Simulation summary

Co18Au20Ge3 in I4/mmm | r²SCAN | formation energy 0.04 eV atom⁻¹
BeCN2 in #119 | HSE | formation energy -0.45 eV atom⁻¹
KAg2TaS4 in #40 | r²SCAN | formation energy -0.88 eV atom⁻¹
Cu11Au7Si2 in #8 | r²SCAN | formation energy -0.03 eV atom⁻¹
CoAl3Si2O10 in #29 | r²SCAN | formation energy -2.85 eV atom⁻¹
LuMn26Co27 in #221 | GGA-PBEsol | formation energy 0.07 eV atom⁻¹
Mg13Mn17O48 in #2 | r²SCAN+U | formation energy -2.12 eV atom⁻¹
Ba4MgAu5 in P21/m | r²SCAN | formation energy -0.73 eV atom⁻¹
FeAs3 in #15 | r²SCAN | formation energy -0.05 eV atom⁻¹
Al7O9N in C2/m | r²SCAN | formation energy -3.07 eV atom⁻¹
W4B7N7S8 in #174 | r²SCAN | formation energy -1.14 eV atom⁻¹
HfCo2 in #194 | r²SCAN | formation energy -0.26 eV atom⁻¹ [experimental value: HfCo2 (Fd-3m): formation enthalpy = -118.2 kJ/mol (298 K, direct synthesis calorimetry)]
ordered TiSnW0.5Mo0.5O7 in #2 | r²SCAN+rVV10 | formation energy -2.44 eV atom⁻¹
Sc5Ta2C6Br in #166 | r²SCAN | formation energy -0.89 eV atom⁻¹
LaN in #216 | r²SCAN | formation energy -1.44 eV atom⁻¹ [experimental value: LaN (rock salt, Fm-3m): formation enthalpy = -302 kJ/mol]
InZrTe2 in R-3m | r²SCAN+rVV10 | formation energy -0.69 eV atom⁻¹
Mg8Cd8Zn15PtTe32 in #81 | HSEsol | formation energy -0.64 eV atom⁻¹
Na2Mg2Hf4AgCdB10 in #156 | r²SCAN | formation energy -0.65 eV atom⁻¹
HfMo2O8 in P-31c | r²SCAN | formation energy -2.55 eV atom⁻¹
Zr2Pb2C in #164 | r²SCAN | formation energy -0.50 eV atom⁻¹
Zr3Re5Co in #148 | r²SCAN | formation energy -0.38 eV atom⁻¹
KTa2MoSi6N12 in #189 | r²SCAN | formation energy -1.20 eV atom⁻¹
PdMo13S26 in #2 | HSE06+D3 | formation energy -0.92 eV atom⁻¹
TiW2C3 in #194 | r²SCAN | formation energy -0.48 eV atom⁻¹
Pr12AlGe8Si3 in #38 | r²SCAN | formation energy -0.87 eV atom⁻¹
Li2FeCrO4 in #12 | HSE | formation energy -2.12 eV atom⁻¹
CdAl2GeAs4 in I-4 | r²SCAN+rVV10 | formation energy -0.34 eV atom⁻¹
SiC in #136 | r²SCAN | formation energy -0.22 eV atom⁻¹ [experimental value: SiC (phase not stated): formation enthalpy = -15 kcal/mol (298 K)]
Ga2S3 in #36 | r²SCAN+rVV10 | formation energy -0.81 eV atom⁻¹ [experimental value: Ga2S3 (Cc): formation enthalpy = -122.8 kcal/mol, or -1.065 eV/atom (298 K)]
CrVO4-type TiSiO4 | r²SCAN | formation energy -3.04 eV atom⁻¹
ReBr3 in R-3m | r²SCAN+rVV10 | formation energy -0.44 eV atom⁻¹ [experimental value: ReBr3 (phase not stated): formation enthalpy = -167 kJ/mol, or -0.4327 eV/atom (298 K)]
KCuSc2S4 in #160 | HSE | formation energy -1.71 eV atom⁻¹